Simulation summary

[evGW0@r2SCAN] Cd6 S5 Te1 [R3]: computed energy gap = 2.02 eV
[PET-OMat-S+D3(BJ) (machine-learned potential)] C5H5BrClN [Pca21]: volume = 12.6 Å³ per atom [observed: volume 12.89 Å³/atom (297 K, diffraction)]
[DFT-PBEsol] L10 VRh, +2% uniaxial deformation along [100], cell otherwise fixed: density of electronic states g(E) within roughly 0.2 eV on either side of the Fermi level = 1.114 states/eV per atom, average electron speed at the Fermi level = 4.274 10⁵ m/s, energy relative to the unstrained structure = 6.916 meV/atom, uniaxial stress σ (positive in tension) = 8.263 GPa
[DFT-r2SCAN] Pt3 Ta1 [Pm-3m]: E_f = -0.57 eV/atom
[DFT-PBEsol] Cu1 In2 Ni2 [P3m1]: volume = 15.6 Å³ per atom
[rVV10] CdI2-type silicon(IV) sulfide: G_VRH = 29.60 GPa, isotropic Young's modulus in the Voigt–Reuss–Hill (VRH) scheme = 73.08 GPa, C11 = 186.3 GPa, C12 = 43.77 GPa, C13 = 9.79 GPa
[DFT-HSE06] B2 C1 U1 [R-3m] (remark: doubtful): volume = 11.3 Å³ per atom
[DFT-HSE06] F6 Ge1 Te1 [R-3]: computed direct band gap = 2.264 eV, harmonic average of the effective mass of holes over crystal directions = 0.183 m0
[DFT-HSE06] Cd2 Hg1 S4 Zn1 [I-42m]: E_f = -0.66 eV/atom
[optB88-vdW] Pt1 Ru1 [Pmma]: density of electronic states g(E) within roughly 0.4 eV on either side of the Fermi level = 1.483 states/eV per atom
[SCAN] VHfCN [R3m]: computed energy gap = 0.00 eV
[DFT-r2SCAN] Al2 Ba1 In6 [P4/mmm]: volume = 26.7 Å³ per atom
[DFT-HSE06] Li2 Pd1 Sr1 [Cmcm]: Debye temperature derived from elastic moduli = 226.6 K
[DFT-r2SCAN] orthorhombic barium metasilicate, -1.2% (001) biaxial strain: computed energy gap = 5.39 eV
[N12-SX] Pb1 Sn1 Te2 [P4/mmm]: computed direct band gap = 0.387 eV
[MACE-MPA-0 (machine-learned potential)] Be2 Pb3 S5 [I4/mmm] (remark: doubtful: it relaxed to a cell whose proportions differ from the given one's by over 8%): E_f = -0.38 eV/atom